Computed values

Calculations on Al4InAsPSb3 (P1) (ordering with P1 symmetry, 80% of pairs unlike) with PET-OMAD-S+D3(BJ) (machine-learned potential) yield a formation energy of -0.14 eV/atom. Calculations on CF2O3S2 (P3_121) with HSE06+D3(BJ) (remark: doubtful: it includes the strain energy of another functional's geometry) yield a formation energy of -0.97 eV/atom. Calculations on Co5Nb3Ti2 (P4/mmm) with r2SCAN+rVV10 yield a formation energy of -0.12 eV/atom. Calculations on TiC (Cmmm) with RPA@r2SCAN yield a formation energy of -0.13 eV/atom. Measurements on TiC (Fm-3m) find a formation enthalpy of -186 kJ/mol (give or take 0.093, at 298 K). With DFT (PBEsol), we obtain for Ti2Si2O7 (C2/m) a formation energy of -2.77 eV/atom. Calculations on Au7Nb (Fm-3m) with hybrid DFT (HSE06) yield a formation energy of 0.20 eV/atom. Calculations on FeScNa2O4 (P2/m) with DFT (r2SCAN) yield a formation energy of -2.45 eV/atom. With MACE-MPA-0 (machine-learned potential), we obtain for rutile SnO2 (P42/mnm) a formation energy of -1.82 eV/atom. When it is measured, the formation enthalpy is -138.8 kcal/mol (rutile).